Computed values

PBEsol predicts that ZnTe (space group F-43m) has a lattice parameter a of 6.064 Å, a volumetric mass density of 5.747 g cm⁻³ and an average nearest-neighbour interatomic distance of 2.626 Å. In the lab, it shows a = 6.101 Å (powder, X-ray diffraction) and a density of 5.64 g/cm³ (zincblende).
PBE predicts that Ru$_2$PtCoSi$_4$ (space group Pm) has an average of the 6 shortest interatomic distances from the Co site of 2.365 Å.
PBE predicts that a 2D form of ordered Bi$_2$Se$_{0.5}$Te$_{2.5}$ has a lattice parameter a of 4.378 Å, a b lattice parameter of 7.586 Å, an average nearest-neighbour interatomic distance of 3.053 Å, a thickness between the outermost atoms of 7.641 Å, a minimum first-shell distance around Se of 2.872 Å and a maximum first-shell Se–neighbour separation r$_{max}$ of 2.915 Å.
PBE+D3(BJ) predicts that VW$_2$MoS$_8$ (space group P3m1) (at 1 gigapascals) has a density of states N(E) averaged over approximately E$_F$ ± 0.4 eV of 0.160 states/eV per atom, a near-E$_F$ spin polarization of -21.70 % and a largest local spin magnetic moment μ$_{spin}$ of 0.688 μB.
PBE gives ferroelectric orthorhombic hafnium oxide (uniaxial strain ∥ [100]: +3%, transverse dimensions constant) (remark: doubtful) an electron band mass of 1.59 m_0.
r²SCAN gives InBP$_2$ (space group P3m1) a density of states N(E) averaged over approximately E$_F$ ± 0.2 eV of 0.047 states/eV per atom.
PBEsol predicts that HfNbN$_2$ (space group P4/mmm) (+2% [100] uniaxial strain) (remark: doubtful) has an E$_{strained}$ − E$_{unstrained}$ of 3.577 meV atom⁻¹.
CHGNet 0.3.0 (machine-learned potential) predicts that Mg3SSeTe (space group P3m1) (uniaxial strain ∥ [11-20]: +1%, transverse dimensions constant) has an E$_{strained}$ − E$_{unstrained}$ of 0.465 meV atom⁻¹ and a σ (uniaxial, tension positive) of 0.534 GPa.